In2CuCa (#63) | r2SCAN meta-GGA | In a-axis RMS displacement at 298 K 0.101 Å | rms vibrational amplitude of In in the b direction at 298 K 0.107 Å | root-mean-square displacement of indium along the c axis at 298 K 0.088 Å
Cd2ZnSe2S (Cmc21) | r²SCAN+rVV10 | enthalpy of formation -0.79 eV/atom
ScCl4 (#12) | r²SCAN+rVV10 | E_hull 36 meV atom⁻¹ | E_coh 3.91 eV/atom | ρ_calc 2.05 g/cm3
huntite CaMg3C4O12 | r2SCAN meta-GGA | constant-volume specific heat (Cv, 298 K) 0.857 J g⁻¹ K⁻¹
Na3In(PO4)2 (C2/m) | r2SCAN meta-GGA | square root of the 1D mean-square displacement of In at 0 K 3.4 pm | square root of the 1D mean-square displacement of In at 300 K 7.1 pm
ScYGe2O7 (#5), hole carriers | r²SCAN + spin-orbit coupling | absolute Seebeck coefficient S(T = 900 K) at doping level N = 1e+18 cm⁻³ 819 μV/K | absolute Seebeck coefficient S(T = 900 K) at doping level N = 1e+19 cm⁻³ 621 μV/K | absolute Seebeck coefficient S(T = 900 K) at doping level N = 1e+20 cm⁻³ 423 μV/K | absolute Seebeck coefficient S(T = 900 K) at doping level N = 1e+21 cm⁻³ 230 μV/K
Li3Sr2TaN4 (Pnnm) | r2SCAN meta-GGA | static dielectric constant ε_0 16.0
SnCo4S8 (#216), at 300 K | r2SCAN meta-GGA | phononic part of the thermal conductivity 14 W m-1 K-1 | isotopically pure lattice thermal conductivity 14 W m-1 K-1 | lattice thermal conductivity at a crystallite size of 100 nm 6.3 W m-1 K-1 | lattice thermal diffusivity 6.7 mm²/s | C_V 2.02 MJ/(m³ K) | heat-capacity-weighted anharmonic linewidth (% of frequency) 0.51
Heusler Ni2ZrGa (Fm-3m) | r2SCAN meta-GGA | upper limit of the phonon spectrum 230 1/cm | ⟨ω_ph⟩ 147 1/cm | Debye characteristic temperature from the first moment of the phonon spectrum 283 K | largest phonon band gap 22 1/cm | zero-point energy 27.4 meV atom⁻¹ | constant-volume specific heat (Cv, 298 K) 0.342 J g⁻¹ K⁻¹; vs experiment: Debye temperature 300 K (cubic L2_1 Heusler, calorimetric, low-temperature specific heat in field above Hc2)
Hg2MgSe2S (#36) | HSE06 + spin-orbit coupling | number density of carriers of each sign without doping at 900 K 1.5e+16 cm^-3
MgGd2Na2Si4O12F2 (#14) | r2SCAN meta-GGA | constant-volume specific heat (Cv, 298 K) 0.553 J g⁻¹ K⁻¹
InCo2Nb2Sb (#122), hole carriers | HSE06 + spin-orbit coupling | absolute Seebeck coefficient S(T = 600 K) at doping level N = 1e+18 cm⁻³ 550 μV/K | absolute Seebeck coefficient S(T = 600 K) at doping level N = 1e+19 cm⁻³ 356 μV/K | absolute Seebeck coefficient S(T = 600 K) at doping level N = 1e+20 cm⁻³ 191 μV/K | absolute Seebeck coefficient S(T = 600 K) at doping level N = 1e+21 cm⁻³ 76 μV/K
CdCON2H4Cl2 (#2), CB electrons | HSE06 + spin-orbit coupling | absolute Seebeck coefficient S(T = 300 K) at doping level N = 1e+18 cm⁻³ -425 μV/K | absolute Seebeck coefficient S(T = 300 K) at doping level N = 1e+19 cm⁻³ -233 μV/K | absolute Seebeck coefficient S(T = 300 K) at doping level N = 1e+20 cm⁻³ -81 μV/K | absolute Seebeck coefficient S(T = 300 K) at doping level N = 1e+21 cm⁻³ -14 μV/K
Cu3YS3 (#162) | r²SCAN + spin-orbit coupling | intrinsic a-axis conductivity per unit relaxation time (σ_a/τ) at T = 900 K 0.0012 ×10¹⁸ per Ω m s | σ_cc/τ at zero doping and T = 900 K 0.00066 ×10¹⁸ per Ω m s
orthorhombic CaGeO3 perovskite, hole carriers | r²SCAN + spin-orbit coupling | peak thermoelectric power factor per relaxation time at 300 K 19 ×10¹⁰ W/(m K² s) | peak thermoelectric power factor per relaxation time at 600 K 42 ×10¹⁰ W/(m K² s) | peak thermoelectric power factor per relaxation time at 900 K 49 ×10¹⁰ W/(m K² s)
TlBr2 (#52), hole carriers | r²SCAN + spin-orbit coupling | absolute Seebeck coefficient S(T = 900 K) at doping level N = 1e+18 cm⁻³ 752 μV/K | absolute Seebeck coefficient S(T = 900 K) at doping level N = 1e+19 cm⁻³ 554 μV/K | absolute Seebeck coefficient S(T = 900 K) at doping level N = 1e+20 cm⁻³ 355 μV/K | absolute Seebeck coefficient S(T = 900 K) at doping level N = 1e+21 cm⁻³ 154 μV/K